First-principles data

Task: estimate the HSE06 result for PtSe2 in P-3m1 (remark: it relaxed far from the starting structure).
Answer: lattice constant a 3.684 Å and lattice constant c 6.480 Å
In the lab, it shows a = 3.724, c = 5.062 Å (trigonal, C6).

Q: What does revPBE give for half-Heusler ZrCoSb in F-43m?
A: The lattice constant a is 6.128 Å.
In the lab, it shows a = 6.068 Å (half-Heusler).

Task: estimate the optB88-vdW result for xenotime-type LuO4P.
Answer: lattice constant a 6.826 Å and lattice constant c 6.003 Å
As measured, LuO4P (I41/amd) has a = 6.783, c = 5.947 Å (xenotime).

Task: estimate the r²SCAN result for orthorhombic Ba2InSmTe5 in No. 36.
Answer: lattice constant a 4.596 Å, lattice constant b 20.573 Å and lattice constant c 14.333 Å
In experiments on Ba2InSmTe5 (Cmc21), a = 4.535, b = 20.151, c = 14.086 Å (153 K, diffraction, on the paper's own axes).